Simulation summary

Compound & Symmetry & Case & Functional & Remark & Ionisation energy [eV] & lab value \\
\hline
RhKTe2 & P-3m1 & (10-10) surface plane, 17.7 Å thick & DFT (r2SCAN) & - & 4.0 & - \\
germanium monosulfide & R3m & (11-20) surface plane, 5.6 Å thick & PBEsol+SOC & - & 4.7 & GeS (orthorhombic layered, Pnma): ionisation energy = 5.74 eV (XPS) \\
GeSc2Te4 & I-4m2 & (100) surface plane, 8.8 Å thick & DFT (r2SCAN) & - & 4.8 & - \\
Ra2TeF2 & I4/mmm & (101) surface plane, 8.5 Å thick & DFT (r2SCAN) & - & 2.6 & - \\
AsSeCl & C2/m & two-dimensional structure, N = 3 layers & PBEsol+D3 & - & 5.7 & - \\
ScGeBiTe4 & R3m & two-dimensional structure, 1 monolayer & vdW-DF2 & doubtful & 5.9 & - \\
PtHf2Se4Te2 & - & neutral Pt(Se) (site 3 of 4) in a sheet, 27-atom simulation cell & hybrid DFT (HSE06) & - & 5.2 & - \\
SnLa2MgO6 & R-3 & (11-20) surface plane, 11.4 Å thick & HSE12 & - & 7.2 & - \\
mercury sulfide & Pmmn & (100) surface plane, 8.4 Å thick & DFT (PBEsol) & - & 5.8 & HgS (phase not stated): ionisation energy = 5.9 eV (photoelectric threshold) \\
ordered W0.5Mo0.5S1.5Se0.5 & Pmc21 & two-dimensional structure, N = 2 layers & HSE06+D3 & doubtful & 6.1 & - \\
KBr2 & C2/m & (010) surface, 4.9 Å film & vdW-DF-cx & - & 6.1 & - \\
AuSrP & P63/mmc & (11-20) surface plane, 6.5 Å thick & LAK & - & 4.0 & - \\
Sc2Ge2Se5 & Cm & (010) surface, 10.9 Å film & hybrid DFT (HSE06) & - & 5.5 & - \\
Hg2ZnS3 & Cmc21 & (010) surface, 3.5 Å film & DFT (PBEsol) & - & 5.5 & - \\
ZrHg3Se2Br6 & P21/c & (001) surface plane, 6.8 Å thick & DFT (r2SCAN) & - & 5.7 & - \\
AgYS2 & P-421m & (001) surface plane, 8.2 Å thick & DFT (PBEsol) & - & 5.6 & - \\
ordered La2S0.5Se2.5 & Immm & (100) surface plane, 4.3 Å thick & hybrid DFT (HSE06) & - & 6.0 & - \\
ordered Sc0.2In0.6Al0.2N & Imm2 & (100) surface plane, 6.9 Å thick & vdW-DF3-opt1 & - & 5.2 & - \\
CdC4N2H4Cl2 & C2/m & (100) surface plane, 5.8 Å thick & r²SCAN+SOC & - & 6.6 & - \\
Sr2TeBr2 & P-3m1 & (11-20) surface plane, 4.7 Å thick & DFT (r2SCAN) & - & 5.4 & - \\
AuYSrSe3 & P21/m & (010) surface plane, 8.2 Å thick & hybrid DFT (HSE06) & - & 6.2 & - \\
RbO4Br & Pnma & (100) surface plane, 4.7 Å thick & hybrid DFT (HSE06) & - & 8.8 & - \\
PdLaP & P63/mmc & (11-20) surface plane, 6.3 Å thick & DFT (r2SCAN) & - & 3.5 & - \\
Ruddlesden-Popper Ba2SnO4 & I4/mmm & (100) surface, 4.2 Å film & HSE12 & - & 5.3 & - \\